Crystal; Space group; System; Method; Remark; Result; experiment
GeSi3O8; P-4; +2% uniaxial strain along [100]; HSE06@PBE; -; calculated band gap 7.06 eV; -
Sc3B5N8; Pmm2; on the lattice of Al3B5N8; LDA; -; density of states within about 0.4 eV of the Fermi level 0.112 states/eV per atom; -
BaSrTi2O6; Fm-3m; +1.5% biaxial strain in the (111) plane, other dimensions held; PBEsol; -; "energy relative to the unstrained cell 6.789 meV/atom; mean in-plane stress, positive in tension 6.217 GPa"; -
ScInN2; P4/mmm; at 4.5 GPa; PBE; -; change in volume -2.373 %; -
Co3Sb4O6F6; I-43m; -; PBE+U; -; largest spin moment on one atom 2.770 μB; -
wurtzite GaN; P63mc; -; PBE; -; mean electron mass 0.16 electron masses; electron mass = 0.22 m_e (300 K, experimental literature value)
Pb2ZrTiO6; P4/mmm; -; SCAN; -; hole mass (harmonic mean over directions) 0.456 m_e; -
cubic HgTe; F-43m; +0.8% uniaxial strain along [001]; PBEsol; without LO-TO splitting; top optical phonon 110 cm⁻¹; HgTe (zinc blende, F-43m): highest zone-centre phonon = 116 cm⁻¹ (film, 1.5 K, resonant Raman scattering)
A-type Y2O3; P-3m1; -; PBEsol; -; "elastic constant C33 181.4 GPa; elastic constant C44 87.15 GPa"; -
ScTaO4; Pc; -; LDA; doubtful: it includes the strain energy of another functional's geometry; energy of formation -3.59 eV per atom; -
SrZnH2F2; Cmmm; -; PBEsol; -; "density 3.716 g/cm³; mean distance to the nearest neighbour 2.062 Å; lattice constant a 7.152 Å; lattice constant b 7.428 Å; lattice constant c 3.247 Å; mean distance from the Sr site to its 6 nearest neighbours 2.367 Å"; -
In4GaAlP6; Cm; -; PET-MAD-S 1.6 (machine-learned potential); without LO-TO splitting; top optical phonon 405 cm⁻¹; -